Calculated properties

We ran MS0 on AgBC4P2N2 (space group Cmm2, #35) and found that its volume is 22.5 Å3/atom. We ran HSE06+D3(BJ) on AlPSeS2 (space group C2/m, #12) and found that its ΔE_mix vs. C2/m AlPSe3 and C2/m AlPS3 is 32.44 meV per atom. We ran HSE on Y2PdAg (space group P4/mmm, #123) (biaxial ε_∥ = -1%, (110) plane) and found that its total energy per atom referenced to zero strain is 2.049 meV per atom and its half-trace of the in-plane stress tensor (compression negative) is -1.389 GPa. We ran r²SCAN+D3(BJ)-ATM on La2Pd2O5 (space group P42/m, #84) and found that its volume is 14.0 Å3/atom. When La2Pd2O5 (P42/m) is measured, the volume is 14.05 Å³/atom (diffraction). We ran DFT-LDA on Ga2AlAsSe3 (space group Cm, #8) and found that its hole conductivity effective mass (directional harmonic mean) is 0.656 m_0. When ordered Cs0.75Rb0.25NaSe0.5Te0.5 (space group I4mm, #107) is calculated with DFT-LDA (remark: doubtful: it includes the strain energy of another functional's geometry), the ΔE_mix vs. P4mm Rb2Na2SeTe and P4mm Cs2Na2SeTe is 0.527 meV per atom. We ran PET-MAD-S 1.6 (machine-learned potential) on ordered Sc0.5Ga0.5N (space group P2/m, #10) and found that its E_form is -1.18 eV per atom. We ran GGA-PBEsol on BaPtZn2 (space group R-3m, #166) and found that its lowest Γ-point phonon frequency excluding acoustic modes (imaginary reported as negative) is 39.31 1/cm. We ran r²SCAN+rVV10 on TiAg2 (space group P4/nmm, #129) and found that its average DOS within approximately ±0.2 eV of the Fermi level is 0.496 states/eV per atom. We ran GGA-PBEsol on Sc2N (space group P63mc, #186) and found that its C33 is 193.0 GPa, its C44 is 28.06 GPa, its ν_H is 0.276, its polycrystalline longitudinal sound velocity is 6.968 km/s, its aggregate shear-wave velocity V_S is 3.876 km/s and its elastic Debye temperature θ_D is 513.7 K. We ran mTASK on SrMgSF2 (space group P4mm, #99) and found that its calculated min. direct gap is 5.937 eV. When MgB2C2 (space group Pnnm, #58) ([010]–[001] shear strain: +5.4%) is calculated with r²SCAN (remark: without LO-TO splitting), the highest-frequency Γ mode without LO–TO splitting is 1166 1/cm. We ran MS-PBEl on TiSi2-type titanium digermanide (biaxial ε_∥ = -0.5%, (001) plane) and found that its average DOS within approximately ±0.2 eV of the Fermi level is 0.350 states/eV per atom, its total energy per atom referenced to zero strain is 0.751 meV per atom and its half-trace of the in-plane stress tensor (compression negative) is -1.381 GPa. When NiPt (space group Pm-3m, #221) (at the lattice parameters of NiAl) is calculated with LAK, the net magnetic moment μ is 0.65 Bohr magnetons per atom. In experiments on unstrained NiPt (disordered, Fm-3m), the saturation moment per atom is 0.25 μB (disordered, vibrating sample magnetometer). When Nb3Cu (space group Pm-3n, #223) is calculated with mBEEF, the volume is 16.3 Å3/atom. We ran HSE on ordered CaTiSn0.5Si0.5O5 (space group C2, #5) (biaxial ε_∥ = +0.75%, (010) plane) and found that its lowest Γ-point phonon frequency excluding acoustic modes (imaginary reported as negative) is -199.3 1/cm. When ordered Ga0.625Al0.375Sb0.5As0.5 (space group Amm2, #38) ([100] axis strained uniaxially by +3%) is calculated with PET-OMat-S (machine-learned potential), the volume is 27.3 Å3/atom. When ordered In0.5Ga0.5Te (space group P3m1, #156) is calculated with HSEsol, the calculated electronic band gap is 0.82 eV. When TlAgCd2F4Cl2 (space group I4mm) (at 1 GPa) is calculated with r²SCAN, the calculated electronic band gap is 2.06 eV. When Sr2Au4ZnAgAl4 (space group C2/m, #12) is calculated with GGA-PBEsol, the bulk modulus is 75 GPa. We ran HSE on ErInCu4 (space group F-43m, #216) (at the lattice parameters of ErAuCu4) and found that its calculated electronic band gap is 0.00 eV. When ordered Mg1.75Zn0.25Sn (space group P-43m, #215) is calculated with PBEsol+D3(BJ) (remark: without LO-TO splitting), the highest-frequency Γ mode without LO–TO splitting is 289 1/cm. We ran OFR2 on RhAg2Zn4 (space group I4/mmm, #139) and found that its volume is 15.7 Å3/atom. We ran GGA-PBEsol on lanthanum scandium oxide (space group P63/mmc, #194) and found that its volume is 14.8 Å3/atom. When LaScO3 (Pnma) is measured, the volume is 13.31 Å³/atom (diffraction). When scheelite strontium tungsten oxide is calculated with HSE, the E_form is -2.69 eV per atom. As measured, SrWO4 (I41/a) has a formation enthalpy of -1639.7 kJ/mol, or -2.8324 eV/atom (tetragonal, 298 K). When Ga2S2Te (space group R3m, #160) is calculated with r²SCAN+rVV10, the average DOS within approximately ±0.2 eV of the Fermi level is 0.239 states/eV per atom. We ran DD-RSH-CAM on CdInGaSiO6 (space group R3, #146) and found that its calculated electronic band gap is 5.08 eV. We ran HSE on BeZnS2 (space group Pmc21) and found that its calculated min. direct gap is 4.451 eV. When BiSeO (space group I4/mmm, #139) is calculated with HSE, the calculated electronic band gap is 1.06 eV. When Nb2ZnC (space group P63/mmc, #194) is calculated with r²SCAN, the volume is 14.5 Å3/atom. We ran DFT-LDA on VFe2 (space group Immm, #71) (remark: doubtful: it includes the strain energy of another functional's geometry) and found that its E_form is -0.07 eV per atom. When La3P2Te (space group Immm) is calculated with HSE, the average DOS within approximately ±0.4 eV of the Fermi level is 0.285 states/eV per atom.